How well do first-principles methods describe h-BN (P63/mmc)?

Highest zone-center phonon (calculated without LO-TO splitting): calculated: GFN1-xTB (tight binding) 1255 cm⁻¹; r²SCAN+rVV10 1371 cm⁻¹; DFT (LDA) 1398 cm⁻¹; rev-vdW-DF2 1346 cm⁻¹; rVV10 1321 cm⁻¹; vdW-DF-cx 1386 cm⁻¹; optB88-vdW 1353 cm⁻¹; r²SCAN+D4 1374 cm⁻¹ | expt.: 1370 cm⁻¹ (hexagonal, Lorentz oscillator parameters from literature infrared data); 1366 cm⁻¹ (hexagonal, AA' stacking, Raman spectroscopy); 1367 cm⁻¹ (hexagonal, AA' stacking, infrared spectroscopy)
Static dielectric constant: calculated: r²SCAN and r²SCAN+rVV10 5.23; r²SCAN+D4 5.2; r²SCAN+rVV10 5.3 | expt.: 4 (hexagonal, ceramic, 298 K, at 1 MHz); 4.4 (hexagonal, polycrystal, 293 K, BN ceramic, at 10 kHz); 4.08 (hexagonal, ceramic, 298 K, at 1 MHz)
Band gap: calculated: DFT (LDA) 3.38 eV; HSEsol 4.78 eV; revPBE 3.58 eV; DFT-r2SCAN 4.15 eV; DFT-PBEsol 3.44 eV; MS2 3.95 eV; PBE0 5.55 eV; mBJ 5.32 eV; optB88-vdW 3.58 eV; GW (G₀W₀@PBEsol) 5.09 eV; GW (G₀W₀@r²SCAN) 6.05 eV; GW (G₀W₀@LDA) 4.94 eV; GW (G₀W₀@HSE06) 6.42 eV; vdW-DF-C09 3.05 eV | expt.: 5.9 eV (hexagonal)
C11: calculated: rev-vdW-DF2 882.3 GPa; GFN1-xTB (tight binding) 843.7 GPa; DFT (LDA) 904.1 GPa; r²SCAN+rVV10 924 GPa | expt.: 811 GPa (hexagonal layered, inelastic x-ray scattering); 788 GPa (hexagonal layered, Brillouin scattering); 819 GPa (hexagonal layered, Brillouin scattering)
Bulk modulus: calculated: GFN1-xTB (tight binding) 126.5 GPa; DFT (LDA) 147.1 GPa; rev-vdW-DF2 138.5 GPa; r²SCAN+D4 142 GPa; r²SCAN+rVV10 145 GPa | expt.: 27.4 GPa (hexagonal layered, AA' stacking, 300 K, high-pressure powder XRD in diamond anvil cell); 36.7 GPa (h-BN); 36.5 GPa (hexagonal (graphite-like), 300 K); 25.6 GPa (hexagonal layered, AA' stacking)
C33: calculated: rev-vdW-DF2 36.2 GPa; DFT (LDA) 29.63 GPa; r²SCAN+rVV10 37.2 GPa; GFN1-xTB (tight binding) 10.65 GPa | expt.: 27 GPa (hexagonal layered, inelastic x-ray scattering); 35.6 GPa (hexagonal); 18.7 GPa (hexagonal, pyrolytic); 24.5 GPa (hexagonal layered, Brillouin scattering)